First-principles data

- GaO (Imm2, no. 44): r²SCAN+D3(BJ)-ATM total (electronic + ionic) dielectric constant 7.6
- CaSr2S3 (P-3m1, no. 164): DFT-PBEsol total (electronic + ionic) dielectric constant 11.6
- Cd2BeTe3 (Cc, no. 9): DFT-PBEsol total (electronic + ionic) dielectric constant 11.2
- AlAgTe2 (I-42d, no. 122), ε_[110] = +0.8%, uniaxial: DFT-PBEsol (remark: doubtful) total (electronic + ionic) dielectric constant 10.9
- CsSbCl6 (R-3), -2.4% biaxial strain in the (0001) plane: DFT (r2SCAN) total (electronic + ionic) dielectric constant 5.5
- GaYO2S (P4mm, no. 99): DFT-PBEsol total (electronic + ionic) dielectric constant 12.1
- AlAgSe2 (P3m1, no. 156): DFT-PBEsol (remark: doubtful) total (electronic + ionic) dielectric constant 20.7
- α-Zn2V2O7 (C2/c), -1% uniaxial strain along [001]: DFT-PBEsol total (electronic + ionic) dielectric constant 9.8 [lab value: unstrained Zn2V2O7 (C2/c): static permittivity 9.67 (polycrystal, microwave dielectric measurement)]
- BeCd4S5 (I-4), at 2 GPa: DFT (r2SCAN) total (electronic + ionic) dielectric constant 8.8
- SnIn2CaO6 (R3, no. 146), +1.5% (10-10) biaxial strain: DFT (r2SCAN) total (electronic + ionic) dielectric constant 11.7
- ZnSrOTe (P63mc, no. 186), -0.75% (10-10) biaxial strain: DFT (r2SCAN) total (electronic + ionic) dielectric constant 10.8
- MoAl2SrBa2O9 (P-3m1, no. 164): r²SCAN+D3(BJ)-ATM total (electronic + ionic) dielectric constant 32.7